Simulation summary

Sc2Zn3In3 in Pmmm, no. 47 by PBEsol => K0 79 GPa
Sc5GeSe2S3 in C2/m by SG4 (remark: doubtful: it includes the strain energy of another functional's geometry) => enthalpy of mixing ΔH_mix from the C2/m end members Sc5GeSe5 and Sc5GeS5 12.15 meV atom⁻¹
CdI2-type CoBr2, nanosheet, thickness 1 layer by r2SCAN => maximum atom-resolved spin moment 2.607 μB
B1 YbAs, La_Yb center, 1 of 16 replaced by HSE12s => electronic DOS in a window of about ±0.4 eV centered on the Fermi energy 0.904 states/eV per atom
ordered CoNiGe0.5Si1.5 in Fmm2, no. 42, (110) surface, thickness t = 11.0 Å by r2SCAN => magnetic moment per atom 0.1 μB/atom
Zr3GaN in Cmcm, no. 63 by MACE-MPA-0 (machine-learned potential) => polycrystalline shear modulus in the Voigt-Reuss-Hill approximation 76.26 GPa, E_VRH 194.9 GPa, highest zone-center phonon frequency of the computed cell 431.7 cm^-1, Hill-averaged Poisson ratio 0.278, longitudinal acoustic velocity (polycrystalline average) 5.963 km s⁻¹, shear sound speed (polycrystalline) 3.305 km s⁻¹
Pt5Ag6 in C2/m, no. 12 by PET-OMAD-S (machine-learned potential) => mean atomic volume 16 Å^3/atom
PtPdIn in C2/m, no. 12 by PBEsol => calculated VBM–CBM gap 0.0 eV
Mg2NiAg in Fm-3m, no. 225, V_Ni^× center, 32-atom cell, chemical potentials of the pure elements by MS-PBEl => E_f 0.1 eV
Mg2SiO4 in P-3m1, no. 164, Ni_Si center, 1 of 6 replaced by r2SCAN => calculated maximum gap around the Fermi energy 3.281 eV, calculated HOMO-LUMO gap 0.000 eV; vs measured: undoped Mg2SiO4 (forsterite, Pnma): optical gap 7.5 eV (single crystal, onset of absorption, possibly excitonic, band gap may be higher, optical transmission)
Mg2Pt6B in Fm-3m, no. 225, V_B^× center, 36-atom cell, chemical potentials of the pure elements by r2SCAN => E_f 1.8 eV
Y4IrSi7 in P-6m2, no. 187, intermediate pair by optB88-vdW (remark: doubtful) => electronic DOS in a window of about ±0.4 eV centered on the Fermi energy 0.363 states/eV per atom
Zr2TiN2 in C2/m, (010) surface, 6.9 Å film by HISS => electronic DOS in a window of about ±0.2 eV centered on the Fermi energy 0.326 states/eV per atom
BaAu2GaGe in P4/nmm, (100) surface, 9.2 Å film by HSE12s+SOC => calculated VBM–CBM gap 0.0 eV
ordered Mg0.25Cd0.75Te in P-43m, no. 215 by HSE06 => calculated maximum gap around the Fermi energy 1.986 eV, calculated HOMO-LUMO gap 1.986 eV
AgZnGaS3 in Cm, no. 8, (010) surface, thickness t = 9.5 Å by r2SCAN => surface energy 0.4 J/m²
ordered In0.2Ga0.8As in Cm, no. 8, V_As^× center (site 2 of 5), 30 atoms per supercell by r2SCAN => average outward displacement of the defect's nearest neighbors -0.220 Å, max. displacement of host atoms 0.408 Å
CaIn3Bi2 in C2/c by HSE06 => calculated VBM–CBM gap 0.0 eV
CuMnBiSe3 in P21/m by HSE06 (remark: not the ground state; doubtful: it includes the strain energy of another functional's geometry) => formation enthalpy -0.5 eV/atom
CoCuSn4 in P4/mmm, no. 123 by PET-OMat-S (machine-learned potential) (remark: without LO-TO splitting) => maximum zone-center phonon frequency (no LO-TO splitting) 166 cm^-1
Cu2InBi2Se2O4 in I4/mmm, no. 139, Sn_In center, 1 of 4 replaced by vdW-DF3-opt1 (remark: doubtful: it includes the strain energy of another functional's geometry) => energy of substitution 0.2 eV
MgTiO3 in P-1, no. 2 by HSE06 => formation enthalpy -3.0 eV/atom; vs measured: MgTiO3 (R-3): formation enthalpy -1570 kJ/mol, or -3.26 eV/atom (298 K, Kubaschewski's thermochemical tables)
MgSnPAs in Cc, no. 9, (010) surface, thickness t = 12.7 Å by optPBE-vdW (remark: doubtful: it includes the strain energy of another functional's geometry) => surface energy 0.7 J/m²
Pt4SSe4Te3 in P1 by r2SCAN+rVV10 => electronic DOS in a window of about ±0.4 eV centered on the Fermi energy 0.265 states/eV per atom